When Ba7SnAs16S32 (#1) is calculated with HSEsol, the calculated band gap with spin-orbit coupling is 2.47 eV, the density is 3.75 g/cm³ and the energy above competing phases is 63 meV/atom.

We ran the study of a defect (r²SCAN+rVV10, against HSE06's band edges) on a Zr-on-Nb substitution in KCu2NbSe4 (#40) and found that its defect's formation energy in mid-gap, under the growth that favours it is 0.61 eV.

We ran HSE06 on Sr4As2S (#122) and found that its calculated band gap is 2.13 eV.

We ran r2SCAN on SmCuAl (#189) and found that its spin polarisation of the current, negative for the minority spin is 0.00 %, its lowest plasma frequency of any direction is 2.67 eV, its highest plasma frequency of any direction is 3.65 eV, its resistivity times mean free path is 19.2 10⁻¹⁶ Ω m², its resistivity times mean free path, along the best axis is 13.2 10⁻¹⁶ Ω m² and its resistivity times mean free path, along the worst axis is 24.7 10⁻¹⁶ Ω m².

We ran r2SCAN on the (001) surface plane of B19 TiPd (#51) (remark: on (001), O next to Ti, H to Pd) and found that its barrier to splitting adsorbed H2O in r2SCAN is 0.30 eV and its transition-state energy for splitting H2O in r2SCAN is -0.352 eV.

We ran HSE06+D3 on lithium zinc antimonide (#186) and found that its calculated band gap is 0.86 eV.

When Tl2Mg3Cl8 (#12) is calculated with HSE06, the calculated least direct gap is 5.36 eV.

When In5As3Se3 (Cm) is calculated with HSE06, the formation energy is -0.48 eV/atom.

We ran DD-r²SCANH with spin-orbit coupling on BiScO4 (#65) and found that its calculated band gap is 2.26 eV.

When HfGeTe4 (#36) is calculated with r²SCAN+D4, the net magnetic moment is 0.00 μB/atom.

We ran r2SCAN on the (11-1) surface plane of ordered MgSn0.5Ge0.5As0.0625P1.9375 (#1) and found that its surface energy is 0.80 J/m2.

We ran the study of adsorption in BEEF-vdW (on RPBE's structures) on the (131) surface of C54 TiGe2 (Fddd) and found that its spread of the adsorption energy of O over BEEF-vdW's ensemble is 0.30 eV.

We ran r2SCAN on Nb4Rh (#166) and found that its net magnetic moment is 0.00 μB/atom.

When a neutral vacancy on the C sublattice in Zr6C5 (#12) is calculated with r2SCAN, the energy of a vacancy of the most electronegative element is 1.99 eV and the change of the net moment by a vacancy is 0.00 μB.

When a Bi-on-Te substitution in ordered MgTe0.8Se0.2 (#156) is calculated with r²SCAN+rVV10, against HSE06's band edges, the defect's donor level, below the conduction-band bottom is 2.32 eV, the defect's acceptor level, above the valence-band top is 1.35 eV and the defect's deepest level, from the nearer band edge is 1.35 eV.

We ran r2SCAN on Tl6Te3S (P21/c) and found that its density is 7.08 g/cm³, its energy above competing phases is 99 meV/atom and its cohesive energy is 2.48 eV/atom.

When a C-on-N substitution in ordered Ga0.25Al0.75N (#6) is calculated with r²SCAN, against HSE06's band edges, the defect's donor level, below the conduction-band bottom is 4.14 eV, the defect's deepest level, from the nearer band edge is 1.66 eV, the defect's acceptor level, above the valence-band top is 1.66 eV, the defect's classical barrier to capture is 2.21 eV and the peak energy of the acceptor's emission is 2.54 eV.

We ran r2SCAN on NiPdSi2 (Pmn21) and found that its formation energy is -0.44 eV/atom.

We ran r²SCAN+U with 5 eV on Fe on the (001) surface plane of spinel iron orthogermanate (on: cation, u: Fe 5) and found that its adsorption energy of CO on a metal or metalloid ion is -0.38 eV, its adsorption energy of H2O on a metal or metalloid ion is -0.70 eV and its adsorption energy of CO on a metal or metalloid ion less that of H2O is 0.32 eV.

We ran an estimate of Ce³⁺'s light (r²SCAN+U ΔSCF and a learned potential's force constants, scaled to measurement) on HeSr3Al2O6 (I4/mmm) and found that its estimated energy of Ce³⁺'s 5d-4f emission is 2.54 eV.

When LiInSnO4 (#91) is calculated with r²SCAN+rVV10, the bulk modulus is 127 GPa.

We ran r2SCAN on the (001) surface plane of zirconium tungstate (#15) and found that its surface energy is 0.66 J/m2.

We ran r2SCAN on YWN2 (#62) and found that its formation energy is -1.25 eV/atom.

We ran r²SCAN+rVV10 on Cs2SnP2 (Ibam) and found that its density is 4.05 g/cm³, its energy above competing phases is 9 meV/atom and its cohesive energy is 2.95 eV/atom.